DFT results

With DFT-PBE, we obtain for Ba1 O9 Pb2 Sn3 (P4/mmm) (+1% equibiaxial strain in (001)) an elastic strain energy of 2.203 meV per atom and an average in-plane stress (tensile positive) of 2.694 GPa.
Calculations on NaCoZr2Cl11 (C2/m) with DFT-PBE (remark: doubtful) yield an electron effective mass m* of 3.33 m_0.
Calculations on Hf1 Mo1 N2 (P-6m2) with PET-OMAD-S (machine-learned potential) yield a lowest zone-center optical phonon frequency (negative if imaginary) of 124.5 1/cm.
With DFT-PBEsol, we obtain for In1 O7 Sc1 Si2 (C2) (at a pressure of 12 GPa) an electron effective mass m* of 0.53 m_0.
With PET-OMat-S (machine-learned potential), we obtain for Sr3Zr3Co2Ni2 (Cm) a lowest zone-center optical phonon frequency (negative if imaginary) of 53.06 1/cm.
With PBE+D3(BJ), we obtain for Sb1 Te4 V1 (Pmn2_1) (-1% equibiaxial strain in (001)) a D(E) averaged from about 0.4 eV below to about 0.4 eV above E_F of 0.717 states/eV per atom.
Calculations on Cd2 Hg2 S3 Se1 (P3m1) (-1% equibiaxial strain in (10-10)) with DFT (LDA) (remark: doubtful: so small a gap may close between the k-points) yield a theoretical band gap of 0.1 eV.
Calculations on NbOCl3 (P42/mnm) with rev-vdW-DF2 yield a cell volume per atom of 23 Å3/atom. In the lab, it shows a volume of 23.40 Å³/atom (diffraction).
With DFT (LDA), we obtain for Ge1 Si1 W1 (Cm) (+2% equibiaxial strain in (001)) a D(E) averaged from about 0.2 eV below to about 0.2 eV above E_F of 0.216 states/eV per atom.
Calculations on Au2 Cl3 Cu1 (P-3m1) with optB88-vdW yield a cell volume per atom of 19 Å3/atom.
With DFT-PBEsol, we obtain for In1 N4 Sc1 Y2 (R3m) a cell volume per atom of 13 Å3/atom.
Calculations on C1 Ge1 Sn1 Ta1 (P3m1) (at a pressure of 12 GPa) with DFT-PBE yield a D(E) averaged from about 0.2 eV below to about 0.2 eV above E_F of 0.633 states/eV per atom.
With DFT-PBE, we obtain for Hf2 Mo1 Si2 Ti1 (P2_1/m) a theoretical band gap of 0.0 eV.
Calculations on Pt1 Sc1 Sn2 (P4/mmm) with MACE-MPA-0 (machine-learned potential) yield a Voigt–Reuss–Hill shear modulus of 20.58 GPa, an isotropic Young's modulus in the Voigt–Reuss–Hill (VRH) scheme of 57.35 GPa, a C11 of 101.1 GPa, a C12 of 89.51 GPa, a C13 of 75.22 GPa and a C33 of 126.3 GPa.
With PBE+D3(BJ), we obtain for H1 I1 K1 Li1 (P4mm) (-1.5% equibiaxial strain in (100)) a cell volume per atom of 26 Å3/atom.
Calculations on Cd1 Mg5 Te6 (C2) (+2% [010] uniaxial strain, lateral dimensions fixed) with PET-MAD-S 1.6 (machine-learned potential) yield an elastic strain energy of 2.576 meV per atom and a σ (uniaxial, tension positive) of 1.453 GPa.
Calculations on Ba1 Hf1 O6 Sr1 Zr1 (Pmmm) with DFT-PBEsol (remark: doubtful) yield a hole eff. mass (directional harmonic avg.) of 1.196 m_0.
Calculations on Al1 Bi3 O6 (R3) with DFT-PBEsol yield a hole eff. mass (directional harmonic avg.) of 1.575 m_0.
Calculations on Al2Ga2PSb3 (Amm2) (at 1.5 GPa) with PW91 yield a theoretical minimum direct band gap of 0.195 eV.
Calculations on Na2 Nb1 O6 Ta1 (P4/mmm) with DFT-r2SCAN (remark: doubtful) yield a hole eff. mass (directional harmonic avg.) of 1.602 m_0.
With DFT-PBE, we obtain for SbNi2AlO6 (R3) (-1% biaxial strain in the (0001) plane) a strain along the (0001) plane normal of 0.896 %.
Calculations on Li8PbO6 (R-3) with DFT-PBEsol yield a lowest zone-center optical phonon frequency (negative if imaginary) of 172.9 1/cm, a mean clamped-ion dielectric constant of 3.696, an orientationally averaged refractive index in the long-wavelength limit of 1.923 and an optical anisotropy Δn (n_e − n_o) of 0.054.
Calculations on Al2 C4 Nb3 Ti3 (P3m1) with DFT-PBEsol yield a D(E) averaged from about 0.4 eV below to about 0.4 eV above E_F of 0.328 states/eV per atom.
Calculations on Ru4GeSi3 (R3) (+0.5% biaxial strain in the (0001) plane) with PET-OMat-S (machine-learned potential) yield an elastic strain energy of 0.816 meV per atom and an average in-plane stress (tensile positive) of 1.898 GPa.
Calculations on Al2 Ca1 Hf1 O6 (R32) (at a pressure of 7.5 GPa) with HSE06@PBE yield a theoretical minimum direct band gap of 5.955 eV.
With DFT-PBEsol, we obtain for rock-salt CsF (at a pressure of 4 GPa) a hole eff. mass (directional harmonic avg.) of 1.486 m_0.
Calculations on Mg1 O2 Zn1 (P-4m2) (strained +1.8% in shear between [100] and [001]) with DFT (LDA) yield a theoretical minimum direct band gap of 2.017 eV. Experimentally, Mg1 O2 Zn1 (alloy, P63mc) has a band gap of 4.5 eV (film).
Calculations on Fe1 Nb1 O6 Sr2 (P4/mmm) with DFT-r2SCAN yield a cell volume per atom of 13 Å3/atom.
Calculations on Cu2 Se4 Sn1 Zn1 (I-42m) with PET-OMat-S+D3(BJ) (machine-learned potential) yield a formation energy from the elements of -0.3 eV per atom. Experiment gives Cu2 Se4 Sn1 Zn1 (I-4) a formation enthalpy of -392 kJ/mol (calorimetry of direct synthesis from the elements).
With PET-OMat-S (machine-learned potential), we obtain for Ti3Mo3Cu7 (R3m) (remark: without LO-TO splitting) a maximum zone-center phonon frequency (no LO-TO splitting) of 341 1/cm.
Calculations on Bi1 Cu6 Zn1 (Pmm2) (+2% equibiaxial strain in (010)) with DFT-r2SCAN yield a D(E) averaged from about 0.2 eV below to about 0.2 eV above E_F of 0.275 states/eV per atom, an elastic strain energy of 3.264 meV per atom and an average in-plane stress (tensile positive) of 1.868 GPa.
With DFT-PBEsol, we obtain for Cu3 In1 O2 (R-3m) (at a pressure of 7.5 GPa) (remark: without LO-TO splitting) a maximum zone-center phonon frequency (no LO-TO splitting) of 609 1/cm.